DFT results

compound, space group, system, functional, remark, result, lab value
cotunnite-type SrH2, Pnma, -, r2SCAN+D3, -, ΔH_f -0.70 eV per atom, "formation enthalpy = -177 kJ/mol (α, PbCl2 type, 298 K)"
ilmenite-type CoTiO₃, -, -, optB86b-vdW, without LO-TO splitting, highest optical phonon frequency at Γ 646 cm⁻¹, "highest zone-centre phonon = 693 cm⁻¹ (ilmenite, single crystal, 300 K, polarized Raman scattering)"
orthorhombic GeS, "Pnma, no. 62", -, HSEsol, -, ΔH_f -0.27 eV per atom, formation enthalpy = -69 kJ/mol (orthorhombic)
A15 Zr3Au, Pm-3n, -, DFT-r2SCAN, -, unit-cell parameter a 5.507 Å, a = 5.482 Å (A15)
Heusler Ni₂NbAl, -, -, optB86b-vdW, -, ΔH_f -0.45 eV per atom, -
cubic Mg₃Al₂Si₃O₁₂, "Ia-3d, no. 230", -, RPBE, -, highest vibrational frequency at Γ including longitudinal-transverse optical splitting 1001 cm⁻¹, -
K2ZnSn2Se6, P4/ncc, -, rVV10, -, calculated bandgap energy 1.22 eV, K2ZnSn2Se6 (tetragonal): band gap = 1.71 eV
orthorhombic Dy₂S₃, "Pnma, no. 62", -, vdW-DF3-opt2, -, volume 21.0 Å^3/atom, volume = 21.38 Å³/atom (diffraction)
CsCl-type LuPd, -, -, vdW-DF2, -, volume 21.9 Å^3/atom, volume = 20.04 Å³/atom (diffraction)
zinc-blende AlAs, -, -, r2SCAN+D4, -, highest vibrational frequency at Γ including longitudinal-transverse optical splitting 403 cm⁻¹; zone-centre longitudinal optic mode frequency 403 cm⁻¹, "zone-centre LO phonon = 12.1 THz, or 404 cm⁻¹ (cubic)"
orthorhombic KIn(TeO₃)₂, "Pnma, no. 62", -, revPBE, -, ΔH_f -1.21 eV per atom, -
hexagonal Bi₃(TeO₆)(BO₃), "P6₃, no. 173", -, DFT-PBE, -, unit-cell parameter a 8.971 Å; unit-cell parameter c 5.877 Å, "a = 8.751, c = 5.898 Å (293 K, diffraction)"
Ni2SiO4, Fd-3m, -, r2SCAN0, -, volume 9.2 Å^3/atom, "volume = 9.30 Å³/atom (293 K, diffraction)"
dhcp La, -, -, optB88-vdW, -, volume 35.9 Å^3/atom, volume = 37.42 Å³/atom (diffraction)
LiGaO2, Pna21, -, revPBE, -, static dielectric constant κ 7.5, static permittivity = 8.5 (for longitudinal-wave transducer element)
ZrSeS, P3m1, on the r2SCAN+rVV10 structure, QSGW with the vertex, -, calculated E_g (direct) 2.25 eV, -
hexagonal Ti₃AlC₂, "P6₃/mmc, no. 194", -, r2SCAN0, -, shear modulus (isotropic average) 156 GPa; isotropic Young's modulus 365 GPa; ν_iso 0.172; elastic modulus C11 427 GPa; elastic modulus C12 83.8 GPa; elastic modulus C13 75.0 GPa, "shear modulus = 124 GPa, Young's modulus = 304 GPa (polycrystal, fine-grained), Poisson's ratio = 0.2 (295 K, pulse-echo ultrasound)"
orthorhombic Na₃VB₆O₁₃, "P2₁2₁2₁, no. 19", -, vdW-DF3-opt2, -, unit-cell parameter a 7.649 Å; b-axis length 10.212 Å; unit-cell parameter c 12.428 Å, "a = 7.736, b = 10.188, c = 12.57 Å (273 K, diffraction, on the paper's own axes)"
CoSb2O6, P42/mnm, -, r2SCAN+D3, -, calculated E_g (direct) 0.15 eV, "optical gap = 1.82 eV (powder, UV-visible spectroscopy)"
hcp Re, "P6₃/mmc, no. 194", -, DFT-HSE06, -, volume 14.5 Å^3/atom, volume = 14.71 Å³/atom (diffraction)
β-K₂SO₄, -, -, BEEF-vdW, -, volume 16.7 Å^3/atom, "volume = 15.22 Å³/atom (100 K, diffraction)"
cubic Laves phase LuIr₂, -, -, DFT-r2SCAN, -, binding energy per atom relative to free atoms 7.03 eV per atom, -
ZnCr2O4, Fd-3m, -, DFT-r2SCAN, -, ΔH_f -2.28 eV per atom, formation enthalpy = -1539 kJ/mol (third-law analysis of published high-temperature equilibria)
tetragonal K₃NaSn₃Se₈, "P4/nbm, no. 125", -, BEEF-vdW, -, volume 33.1 Å^3/atom, -
spinel CdCr2Se4, Fd-3m, -, revPBE+D3, D3 may have made this false, net magnetic moment μ 0.86 Bohr magnetons per atom, "saturation moment per atom = 0.771 μB (spinel, 4 K)"
tetragonal Rb₂Cu₂TiS₄, "P4₂/mcm, no. 132", -, optB86b-vdW, -, ΔH_f -1.14 eV per atom, -
orthorhombic Bi₆Cu₃S₁₀I, "Pnma, no. 62", -, AM05, -, unit-cell parameter a 17.373 Å; b-axis length 3.972 Å; unit-cell parameter c 27.220 Å, "a = 17.476, b = 4.008, c = 27.391 Å (296 K, diffraction, on the paper's own axes)"
gupeiite (Fe₃Si), -, -, revPBE+D3, -, unit-cell parameter a 5.529 Å, "a = 5.65 Å (cubic AlFe3-type, powder, 300 K, X-ray diffraction)"
FeB-type HfSi, -, -, HSEsol, -, ΔH_f -0.94 eV per atom, "formation enthalpy = -0.737 eV/atom (298 K, listed as formation energy)"
Ca2Ge, Pnma, on the r2SCAN structure, QSGW, -, calculated E_g (direct) 1.03 eV, -
monoclinic K₂Mo₃O₁₀, "C2/c, no. 15", -, r2SCAN0, -, ΔH_f -2.13 eV per atom, -
hexagonal Nb₄AlC₃, "P6₃/mmc, no. 194", -, BEEF-vdW, -, bulk modulus B 215 GPa, -